First-principles data

compound; space group; system; theory; remark; formation energy [eV per atom]; experiment
Pt1 Se1 Te1; Cm, #8; -; rev-vdW-DF2; doubtful: it includes the strain energy of another functional's geometry; -0.28; -
Ga1 Sb1; I-4m2, #119; -; LDA; doubtful: it includes the strain energy of another functional's geometry; 0.02; Ga1 Sb1 (F-43m): formation enthalpy = -41.9 kJ/mol
Ge1 Hf1 O8 Si1 Zr1; Pmmm, #47; -; r2SCAN; -; -2.80; -
Ag1 Al2 Cu1; R3m, #160; -; SevenNet-0 (machine-learned potential); -; -0.05; -
YAlSc4N6; Cm; -; PET-OMat-S (machine-learned potential); -; -1.73; -
HfZrO4; Pc; -; revPBE; doubtful: it includes the strain energy of another functional's geometry; -3.48; -
As2 In4 P1 Sb1; Pmm2, #25; -; PBE; -; -0.19; -
Pt1 S2; P-3m1, #164; 2D slab, 1-layer; PBE+D3(BJ); -; -0.34; -
N2 Nb1 Ti1; I4₁/amd, #141; -; r2SCAN; -; -1.57; -
ZnSiN2; R-3m; -; SevenNet-0+D3(BJ) (machine-learned potential); -; -0.57; -
As2 Ga3 Sb1; P3m1, #156; -; PET-MAD-S 1.6+D3(BJ) (machine-learned potential); -; -0.34; -
Hf3Zr2; C2/m; -; PBE; -; 0.00; -
ZrTaW2Si8; C222; -; PBE; doubtful: it includes the strain energy of another functional's geometry; -0.34; -
Al1 Ga1 In1 P3; C222₁, #20; -; PBEsol; -; -0.38; -
Bi1 S1 Sb1 Te2; R3m, #160; -; PET-OMat-S+D3(BJ) (machine-learned potential); -; -0.20; -
Na1 O1 S1 Y1; P3m1, #156; -; r2SCAN; doubtful: it includes the strain energy of another functional's geometry; -2.17; -
HfZrV4H8; I-4; -; BLYP; -; -0.33; -
Mg2InGa3O8; R-3m; -; PBE+D3; -; -2.14; -
As1 Ga2 In2 P3; R3m, #160; -; PET-OMAD-S (machine-learned potential); -; -0.25; -
WTi3C4; R-3m; -; PBE; -; -0.70; -
Ge1 Se2 Sn1; Pmc2₁, #26; -; LDA; doubtful: it includes the strain energy of another functional's geometry; -0.26; -
Hf1 O8 Sn1 Ti2; P3m1, #156; -; r2SCAN; doubtful: it includes the strain energy of another functional's geometry; -2.85; -
C1 Mo2 N3 Ti2; Imm2, #44; -; MACE-MPA-0 (machine-learned potential); -; -0.82; -
S5 Te3 W4; -; 2D slab; PBEsol; -; -0.52; -